Simulation summary

| Formula | Space group | Case | Theory | Remark | V/N [Å³ per atom] | lab value |
|---|---|---|---|---|---|---|
| wurtzite InN | P63mc | - | vdW-DF2 | - | 17.1 | volume 15.39 Å³/atom (diffraction) |
| V₄AuAlC₂ | P6̄m2 | - | PBEsol | - | 11.9 | - |
| CdAsP | I212121 | - | r2SCAN | - | 23.9 | - |
| YNb₂Ge₂ | I4/mmm | - | LDA | - | 18.8 | - |
| LuY2Cu | P4/mmm | - | LDA | - | 23.6 | - |
| BaTiAsPS8 | P3 | - | PBEsol | - | 21.6 | - |
| Mg₃BeN₂O | P4/mmm | - | LDA | - | 9.9 | - |
| Cd₃IrAu₂ | P4/mmm | - | r2SCAN | - | 18.0 | - |
| LiBC | P6̄m2 | - | LDA | - | 7.5 | - |
| ordered ZnS₀.₈Se₀.₂ | Cm | - | r2SCAN | - | 20.2 | - |
| B2PBi | R3m | - | r2SCAN | - | 15.9 | - |
| NiGaO3 | P63/mmc | +0.5% biaxial strain in the (11-20) plane | PBEsol | - | 9.9 | - |
| Fe₂AlB₂ | Cmmm | - | r2SCAN | - | 9.1 | volume 9.28 Å³/atom (diffraction) |
| LaY₂TiO | P4/mmm | - | r2SCAN | - | 23.0 | - |
| Gd₃ScO | Pm3̄m | - | r2SCAN | not the ground state | 24.5 | - |
| CaScCu₂Pb₂ | P3̄m1 | +1% biaxial strain in the (0001) plane | PBEsol | - | 21.6 | - |